DFT results

formula & symmetry & case & functional & remark & result & lab value \\
\hline
BN & - & $\mathrm{Ge_{B}}$ in a sheet, 1 in 16 & LDA & doubtful & electron affinity (EA) 4.50 eV & - \\
MoPt2-type VPt$_{2}$(010) surface & - & 9.6 Å film & PBEsol & doubtful: it includes the strain energy of another functional's geometry & specific surface energy 3.09 J/m2 & - \\
WMo$_{3}$Te$_{8}$ & Pmm2 & $\mathrm{H_{i}}$[0], 24-atom cell & LDA & - & theoretical largest E$_{g}$ near the Fermi energy 0.385 eV; theoretical highest occupied to lowest unoccupied eigenvalue gap 0.000 eV & - \\
InAlN2 & R3m & (11-20) surface, 9.9 Å film & LDA & - & theoretical band-gap energy 0.85 eV & Al0.5In0.5N (alloy, wurtzite, P63mc): optical gap 2.56 eV (film, sputtered on sapphire, degenerate n-type 10^20-10^21 cm-3, Burstein-Moss shifted) \\
ilmenite-type MgGeO$_{3}$ & - & - & PET-MAD-S 1.6 (machine-learned potential) & - & volume per atom 9.7 Å³/atom & volume 9.67 Å³/atom (diffraction) \\
CdZn$_{2}$S$_{2}$Se(11-20) surface & P3m1 & 3.9 Å film & PBE+D3(BJ) & doubtful: it includes the strain energy of another functional's geometry & specific surface energy 0.43 J/m2 & - \\
HfZr$_{2}$N$_{3}$ & I4/mmm & $\mathrm{O_{N}}$ (next to 1 Hf and 5 Zr), 1 in 15 & r2SCAN & - & cell length a 3.226 Å; c lattice constant 13.71 Å; average distance from the dopant site to its 6 nearest neighbors 2.342 Å; relative change in volume per atom 0.029 % & - \\
GeBi$_{2}$Te$_{4}$ & R3m & nanosheet, 2 layers & rev-vdW-DF2 & doubtful & E$_{vac}$ − E$_{F}$ 4.46 eV & - \\
GeSiO4 & P21/c & (001) surface, 7.0 Å film & PBE0@PBE & - & electron affinity (EA) 3.30 eV & - \\
Zr$_{2}$Al(101) surface & I4/mcm & 16.9 Å film & LDA & - & N(E) within ~0.2 eV of E$_{F}$ 1.147 states/eV per atom & - \\
Co3S4 & Fd-3m & P substituting for S, 12.5% P & rSCAN & - & N(E) within ~0.4 eV of E$_{F}$ 0.653 states/eV per atom & - \\
Ge4H & - & sheet, with F for the outermost H & revPBE+D3(BJ) & - & electron affinity (EA) 6.94 eV & - \\